{"compound": "PdF4", "space_group": "I4/mmm", "method": "DFT-r2SCAN", "F2 release energy [eV per molecule]": 1.76, "first-step weight loss due to F2 release [%]": 10.4}
{"compound": "PbCuF4", "space_group": "C2/c, monoclinic", "method": "r2SCAN+rVV10", "net magnetic moment μ [μB per atom]": 0.00}
{"compound": "bismuth antimonide (BiSb)", "space_group": "Pnma, orthorhombic", "system": "non-spin-polarized", "method": "r2SCAN+D4", "calculated band gap [eV]": 0.00}
{"compound": "Na2(OH)I", "space_group": "P-1", "method": "DFT-PBE", "ΔEf [eV/atom]": -1.28}
{"compound": "LiZn4As3", "space_group": "R-3m, rhombohedral", "method": "DFT-r2SCAN", "net magnetic moment μ [μB per atom]": 0.00}
{"compound": "PbMg(TeO3)2", "space_group": "P3m1, trigonal", "method": "DFT-HSE06", "calculated smallest direct band-gap energy Eg,dir [eV]": 4.40}
{"compound": "NaRuWO6", "space_group": "F-43m, cubic", "method": "DFT-r2SCAN", "site magnetic moment (max.) [μ_B]": 1.10, "saturation magnetic polarisation Js [T]": 0.00, "abs((N_↑ − N_↓)/(N_↑ + N_↓)) at EF [%]": 0.0, "energy by which FM order is favored over the best competing order [meV per magnetic atom]": -172}
{"compound": "BaLa2NiO5", "space_group": "I4/mcm, tetragonal", "method": "DFT-PBE", "crystal density [g/cm³]": 6.60, "formation energy with respect to competing phases [meV atom⁻¹]": 98, "cohesive energy of the solid [eV/atom]": 6.02}
{"compound": "osmium dioxide (OsO2)", "space_group": "P-31m, trigonal", "method": "DFT-PBEsol", "V/N [Å^3/atom]": 10.3, "lab value": "OsO2 (P42/mnm): volume = 10.75 Å³/atom (diffraction)"}
{"compound": "TlInCl2", "space_group": "Fm-3m, cubic", "method": "r2SCAN+rVV10", "crystal density [g/cm³]": 5.98, "formation energy with respect to competing phases [meV atom⁻¹]": 50, "cohesive energy of the solid [eV/atom]": 2.99}
{"compound": "radium fluoride (RaF2)", "space_group": "P4/nmm, tetragonal", "method": "DFT-HSE06", "calculated band gap [eV]": 7.88}
{"compound": "LaTiOsO6", "space_group": "C2/m, monoclinic", "method": "DFT-r2SCAN", "ΔEf [eV/atom]": -2.63}
{"compound": "Ca6Zr5TiF36", "space_group": "C2/m, monoclinic", "method": "PBE0", "crystal density [g/cm³]": 2.58, "formation energy with respect to competing phases [meV atom⁻¹]": 1}
{"compound": "AlHSe", "space_group": "P21/c", "method": "r2SCAN+rVV10", "crystal density [g/cm³]": 3.53, "cohesive energy of the solid [eV/atom]": 3.50}
{"compound": "LiInSnO4", "space_group": "Imma, orthorhombic", "method": "DFT-r2SCAN", "crystal density [g/cm³]": 5.67, "formation energy with respect to competing phases [meV atom⁻¹]": 30, "cohesive energy of the solid [eV/atom]": 4.57}
{"compound": "Be2MnO4", "space_group": "Cmmm", "method": "r2SCAN+U", "ΔEf [eV/atom]": -2.43}